compound  symmetry  method  calculated electronic band gap [eV]  lab value
AgHg₅Pd₆  #10  r2SCAN  0.0  -
chalcopyrite LiGaTe2  I-42d  HSE06  2.5  band gap = 2.41 eV